Compound	Symmetry	Case	Functional	Remark	Result	measured
anatase-type ZrO2(110) slab	I4_1/amd	slab thickness = 8.5 Å	PBEsol	-	surface energy 1.54 J/m²	ZrO2 (monoclinic, P21/c): mean surface energy 1.9 J/m² (surface enthalpy, derived from calorimetric data)
HfMo2Si6	C222	-	PBEsol	-	formation energy -0.55 eV per atom	-
GaBAl2As2Sb2	Cm	-	PBEsol	-	formation energy -0.04 eV per atom	-
FeRu3	P6_3/mmc	-	PET-OMat-S (machine-learned potential)	without LO-TO splitting	highest zone-center phonon frequency 255 cm⁻¹	-
ScAlN2	P3m1	(11-20) surface, 6.7 Å film	LDA	-	ionization potential 4.67 eV	-
Al2SiO5	Cmcm	-	r2SCAN	-	bulk modulus 237 GPa	Al2SiO5 (sillimanite, Pnma): bulk modulus 164 GPa (with K' = 5.0)
Mn3Pd3SiGe2	P-62m	-	PBE	doubtful: it includes the strain energy of another functional's geometry	energy of mixing from MnPdGe and MnPdSi in the P-62m structure -11.84 meV/atom	-
YNiAl	P31m	-	r2SCAN	-	density of states within about 0.4 eV of the Fermi level 0.680 states/eV per atom	-
Mn2Fe2Ni7Pt5	I-42m	-	PET-OMat-S (machine-learned potential)	-	bulk modulus 169 GPa	-
RuNiAl2(110) slab	P4/mmm	slab thickness = 8.4 Å	PBE	doubtful: it includes the strain energy of another functional's geometry	surface energy 1.90 J/m²	-
NbNO(110) slab	I4_1md	slab thickness = 9.7 Å	PBE	-	computed smallest direct gap 1.666 eV	NbNO (P21/c): band gap 2.1 eV (film)
YScSi2O7	C2	-	MACE-MPA-0 (machine-learned potential)	-	elastic Debye temperature 598.9 K	-
TiGeSi(001) slab	C2/c	slab thickness = 8.6 Å	LDA	doubtful: it includes the strain energy of another functional's geometry	surface energy 2.05 J/m²	-
ZnTiO3	Pna2_1	-	rigid-ion Morse (force field)	doubtful	lowest optical phonon at the zone centre (negative if imaginary) 58.85 cm⁻¹	-
La2Zr2O7	Fd-3m	Cl substituting for O (next to 4 La), 1 in 28	PBE	-	net spin moment of the cell 0.999 μB; largest spin moment on one atom 0.142 μB	-
Ca2TiNbO6	P4/mmm	-	RPBE	doubtful: it includes the strain energy of another functional's geometry	formation energy -2.88 eV per atom	-
Cd2SeTe	P3m1	(11-20) surface, 6.7 Å film	HSE06@PBE	-	ionization potential 6.06 eV	-
NiAl(11-20) slab	R-3m	slab thickness = 5.4 Å	PBE	doubtful: it includes the strain energy of another functional's geometry	surface energy 1.68 J/m²	-
TiAu4	I4/m	-	PET-MAD-S 1.6 (machine-learned potential)	-	volume 17.0 Å³ per atom	-
HgGeCl6	-	ultrathin sheet	LDA	-	electron affinity 5.23 eV	-
ordered Mg0.5Zn0.5S0.5Se0.5	P3m1	-	HSE06@PBE	-	computed smallest direct gap 2.932 eV	-
Cd2ZnSeTe2(010) slab	Imm2	slab thickness = 4.3 Å	PBEsol	-	electron affinity 3.63 eV	-
tetradymite-type Sb2SeTe2	R-3m	sheet, 1 layer	HSE06+D3(BJ)	-	ionization potential 5.12 eV	-
SnSeTe(11-20) slab	P3m1	slab thickness = 10.3 Å	r2SCAN	doubtful: it includes the strain energy of another functional's geometry	surface energy 0.28 J/m²	-